Calculated properties

When the (2 1 0) facet of Ru₂Si (#62) is calculated with r2SCAN meta-GGA, the surface energy σ is 2.3 J/m².

We ran r²SCAN+U on 4H-barium manganite and found that its maximum local magnetic moment is 2.56 μB, its magnetization is 0.00 T and its E(lowest non-FM order) − E(FM) is -56 meV per magnetic atom. Experimentally, BaMnO3 (P63cm) has an ordered moment of 1.31 μB (for Mn, at 1.7 K, by neutron diffraction, on a powder).